Simulation summary

DFT-PBE run on La2ReO5 (space group I4/m) finished: magnetic moment = 0.00 μB per atom
DFT-r2SCAN run on double perovskite La2CoMnO6 (space group P2_1/c) finished: magnetic moment = 0.60 μB per atom; vs experimental value: saturation moment per atom 0.568 μB (powder, 5 K, vibrating-sample magnetometry at 5 T)
DFT-r2SCAN run on CsKHgTe2 (space group I-4m2) finished: magnetic moment = 0.00 μB per atom
DFT-r2SCAN run on LiPaO3 (space group P6_3/mmc) finished: G-modulus = 79.6 GPa